First-principles data

1. YLa (P-3m1): DFT (PBEsol) bulk modulus K 34 GPa
2. Cs2TlInCl4 (P2/m): r2SCAN meta-GGA ΔHf -1.63 eV per atom
3. ScSeF (C2/m): r2SCAN+D3(BJ) lowest q = 0 optical phonon frequency ν_opt (minus sign if imaginary) 89.97 cm⁻¹
4. InAlAsSb (Pmm2), +1.2% uniaxial strain along [010]: r2SCAN meta-GGA V/N 28.8 Å^3/atom
5. triclinic CsYIn2I4Br2 (No. 1), -1% uniaxial deformation along [001]: HSE06 hybrid DFT computed lowest direct bandgap 3.133 eV
6. orthorhombic Mg2CdO3 (No. 71): MN12-SX computed band-gap energy 3.48 eV
7. monoclinic ZnCdHgAsI3 (No. 6): DD-r2SCANH computed band-gap energy 2.17 eV
8. Zr2FeIn (P4/mmm): r2SCAN meta-GGA (remark: doubtful: it relaxed to a cell whose proportions differ from the given one's by over 8%) ΔHf -0.24 eV per atom
9. cubic Yb4AgPt3Sb4 (No. 215): PET-OMat-S (machine-learned potential) VRH shear modulus G 36.47 GPa, modulus of elasticity (Hill average) 96.55 GPa, highest phonon frequency at q = 0 for the cell used in the calculation 156.7 cm⁻¹, alloy formation enthalpy from the F-43m parent compounds YbPtSb and YbAgSb -8.589 meV atom⁻¹, νH 0.324, polycrystalline longitudinal sound velocity 3.587 km s⁻¹
10. orthorhombic MnCo (No. 51), biaxially strained by +0.5% in the (001) plane: DFT (PBEsol) V/N 10.1 Å^3/atom
11. MoNiGa (I4mm): r2SCAN+rVV10 computed band-gap energy 0.00 eV
12. tetragonal YRu2Ge2 (No. 139): HISS V/N 17.3 Å^3/atom [lab value: volume 17.56 Å³/atom (diffraction)]
13. monoclinic Sc3Al3PNO6 (No. 8): DFT (PBEsol) relative permittivity εr (electronic contribution, averaged over directions) 5.820, long-wavelength refractive index n∞ averaged over polarisation directions 2.412
14. tetragonal Ba3In2O6 (No. 139), +4.5% shear, axes [110] and [001]: HSE12 lowest q = 0 optical phonon frequency ν_opt (minus sign if imaginary) 59.00 cm⁻¹
15. tetragonal MgZnSSe (No. 115), biaxially strained by +1% in the (001) plane: HSE06+BSE n(589 nm) with excitonic effects 2.500
16. trigonal KCdSbBr6 (No. 149): RS-DDH computed band-gap energy 4.59 eV
17. LaSeCl (Pnma): GW (G0W0 from r2SCAN) computed band-gap energy 2.58 eV
18. CaO (P63/mmc), -0.75% biaxial strain in the (0001) plane: r2SCAN+D4 (remark: without LO-TO splitting) top zone-centre optical mode 545 cm⁻¹ [lab value: unstrained CaO (Fm-3m): highest zone-centre phonon 311 cm⁻¹]
19. NaHf2N3 (P-3m1), -0.5% biaxial strain in the (0001) plane: DFT (PBEsol) V/N 12.4 Å^3/atom
20. rhombohedral Cd3MgSeTe3 (No. 160): r2SCAN meta-GGA lowest q = 0 optical phonon frequency ν_opt (minus sign if imaginary) 25.02 cm⁻¹
21. orthorhombic Ti3Au2NiInAl2 (No. 38): DFT (PBEsol) V/N 16.0 Å^3/atom
22. D019 Mn3Ge: MACE-MPA-0 (machine-learned potential) (remark: without LO-TO splitting) top zone-centre optical mode 223 cm⁻¹
23. orthorhombic K2MgZnAu2Se4 (No. 21): r2SCAN meta-GGA (remark: doubtful: the cell and its end members may not have kept one structure) alloy formation enthalpy from the P2/c parent compounds KMgAuSe2 and KZnAuSe2 3.913 meV atom⁻¹
24. rhombohedral Pb4SnTe5 (No. 166): r2SCAN+rVV10 V/N 33.7 Å^3/atom